Calculated properties

HSE06 run on Ag2SiF6 (Fm-3m) finished: formation enthalpy = -2.38 eV per atom
HSE06 run on ordered Rb0.7K0.3Cl (No. 8) finished: calculated E_g = 5.77 eV
PBE run on LaVO4 (P4/nbm), no spin finished: calculated E_g = 2.52 eV; vs measured: LaVO4 (P21/c): optical gap = 3.4 eV (roughly, from a Tauc plot that assumes an indirect gap, at room temperature, by diffuse reflectance, on a polycrystal)
r2SCAN run on Mg2NiSn (No. 216) finished: average volume per atom = 17.3 Å^3/atom
r2SCAN+rVV10 run on Bi2TeSe2 (P3m1) finished: density = 7.35 g/cm³, E_compound − E_competing phases = 9 meV atom⁻¹, cohesive energy of the solid = 2.98 eV per atom; vs measured: Bi2TeSe2 (skippenite, R-3m): density = 7.94 g/cm³ (calculated from X-ray cell)
HSE06+D3 run on BaSe2 (P63/mmc) finished: calculated minimum direct energy gap = 2.56 eV, density = 4.34 g/cm³, E_compound − E_competing phases = 246 meV atom⁻¹; vs measured: BaSe2 (ThC2 type, C2/c): density = 4.94 g/cm³ (X-ray diffraction)
r2SCAN run on CaRu2 (No. 227) finished: maximum local magnetic moment = 0.98 μ_B, μ_0M = 0.41 T, spin polarization ratio at the Fermi energy (absolute value) = 8 %, ferromagnetic stabilization energy relative to the lowest competing magnetic order = 50 meV per magnetic atom
r2SCAN+U run on F4La2MnSi (No. 129) finished: density = 5.83 g/cm³, density of states at the Fermi level = 0.018 per eV per atom
r2SCAN run on Ge2LiMnTh (No. 131) finished: net spin moment = 0.69 μ_B/atom
PBE run on Ta2Ni (Fddd) finished: net spin moment = 0.00 μ_B/atom
HSE06 run on Li2SiO3 (C2/m) finished: average volume per atom = 7.5 Å^3/atom; vs measured: Li2SiO3 (Cmc21): volume = 9.83 Å³/atom (298 K, diffraction)
HSE06 run on NaMoSi2O6 (P-1) finished: net spin moment = 0.00 μ_B/atom
r2SCAN run on Ca3CoCuNi7 (No. 160) finished: net spin moment = 0.31 μ_B/atom
r2SCAN run on As3CsF10 (No. 4) finished: net spin moment = 0.00 μ_B/atom
r2SCAN run on GaGe5Mn6Y (No. 187), transition: Néel finished: magnetic energy difference E_disordered − E_ordered = 85 meV per spin, fraction of the local moment magnitude retained in the spin-disordered state = 103 %, change in pressure from ordered to disordered local moments = 1.7 GPa
HSE06 run on F4O2Ra3 (No. 14) finished: calculated minimum direct energy gap = 4.98 eV